Simulation summary

Compound; Space group; Case; Theory; Remark; Result; experiment
PbSiO3; Pmmn; on the lattice of PbCO3; r²SCAN+rVV10; -; "average distance from each atom to its closest neighbor 1.705 Å; average nearest-neighbor distance at the 3-coordinate Si site 1.557 Å"; -
indium gallium aluminum arsenide (InGa₃Al₄As₈); C2; -; r²SCANh; -; theoretical smallest valence-to-conduction band gap at the same k-point 1.744 eV; -
Bi₂InS₄Cl; C2/m; -; optB88-vdW; -; me* 0.29 m0; -
In2Si2O7; C2/m; -4.5% biaxial strain in the (010) plane; r²SCAN; -; volume per atom 12 Å³ per atom; unstrained In2Si2O7 (C2/m): volume = 11.89 Å³/atom (300 K, diffraction)
scandium gallium aluminum nitride (Sc₃Ga₂Al₂N₇); R3m; -; DD-r²SCANH+SOC; -; theoretical smallest valence-to-conduction band gap at the same k-point 2.637 eV; -
Gd2S3-type Y₂O₃; Pnma; -3% [010] uniaxial strain, lateral dimensions fixed; PBEsol; -; "strain energy 13.54 meV per atom; uniaxial stress (tension positive) -11.51 GPa"; -
CoNi5; P4/mmm; +1.5% biaxial strain in the (001) plane; PBEsol+SOC; -; theoretical band gap 0.0 eV; -
Zr3TiO8; P-43m; at 7.5 GPa; r²SCAN; -; volume per atom 11 Å³ per atom; -
strontium oxide (SrO₂); C2/c; [010], [001] shear strain component = +0.75%; MS-B86bl; doubtful: the differences between the cells may be largely numerical noise or rounding; harmonic mean of the directional hole effective masses 1.724 m0; -
Fe₄CoIn₂ intermetallic; R-3m; +1.5% [0001] uniaxial strain, lateral dimensions fixed; r²SCAN; -; "DOS within ~0.2 eV of EF 0.601 states/eV per atom; spin polarisation near the Fermi level -42.87 %; maximum spin magnetic moment on a single atom 2.746 Bohr magnetons"; -
Nb₇Co₆ mu phase; -; +2% strain applied along the [1-100] axis; r²SCAN; -; "DOS within ~0.4 eV of EF 1.010 states/eV per atom; strain energy 4.899 meV per atom; uniaxial stress (tension positive) 5.895 GPa"; -
Lu2Si2O7; Fd-3m; -; revTPSS; doubtful: it includes the strain energy of another functional's geometry; formation enthalpy -3.2 eV per atom; -
ZrPt₃ intermetallic; I4/mmm; in the ZrAl₃ lattice; SevenNet-0 (machine-learned potential); -; "C44 21.03 GPa; Poisson's ratio (Voigt–Reuss–Hill average) 0.404; aggregate compressional wave velocity VP 3.709 km/s; transverse elastic wave velocity in the polycrystal 1.486 km/s; Debye temperature from elastic wave velocities 192.3 K"; -
lanthanum yttrium oxide (LaYO₃); R-3; (11-20) biaxial strain, ε∥ = +1.5%, ε⊥ = 0; PBEsol; -; "strain energy 5.762 meV per atom; mean in-plane stress (negative in compression) 3.818 GPa"; -
gallium zirconium oxide (Ga₂ZrO₅); Cmcm; -; PBEsol; -; "photon energy at which the absorption coefficient reaches 10 μm⁻¹ 4.590 eV; reflectivity at 589 nm 13.26 %; optical constant n at 589 nm 2.146; extinction coefficient κ (λ = 589 nm) 0.000; optical constant n at 193 nm 2.087; extinction coefficient κ (λ = 193 nm) 0.941"; -
Ta₃Ir₃Ge₂Si; P-62m; -; PET-OMat-S (machine-learned potential); -; "Voigt–Reuss–Hill shear modulus 95.03 GPa; Young's modulus (Voigt–Reuss–Hill average) 251.6 GPa; C11 390.3 GPa; C12 178.4 GPa; C13 172.6 GPa; C33 322.7 GPa"; -
niobium indium oxide (Nb₃InO₉); P6mm; -; PBEsol; -; DOS within ~0.4 eV of EF 0.476 states/eV per atom; -
Mo₂STe₃; Pm; -; r²SCAN+rVV10; -; DOS within ~0.2 eV of EF 0.261 states/eV per atom; -
thallium silver gold sulfide (TlAg₂AuS₂); C2/c; -; PBEsol; -; harmonic mean of the directional hole effective masses 0.907 m0; -
RhCo₃Ag₃Au intermetallic; P-4m2; in the RhCo₃Ag₃Cu lattice; PBEsol; -; "DOS within ~0.2 eV of EF 1.117 states/eV per atom; spin polarisation near the Fermi level -70.68 %; maximum spin magnetic moment on a single atom 1.786 Bohr magnetons"; -
MgNi₂Al intermetallic; Fm-3m; -; PBEsol; -; formation enthalpy -0.4 eV per atom; -
rubidium osmium oxide (Rb₄OsO₄); C2/m; -; HSE06; -; theoretical band gap 2.0 eV; -
Ti3IrCu2Al3; P-62m; at 12 GPa; r²SCAN; -; "lattice parameter along the a axis 6.121 Å; c 3.900 Å; density 7.135 g/cm3; average distance from each atom to its closest neighbor 2.435 Å; average nearest-neighbor distance at the 15-coordinate Ti site 2.896 Å"; -
Sc2AgMg; Cmcm; -; HSE06; -; DOS within ~0.2 eV of EF 0.548 states/eV per atom; -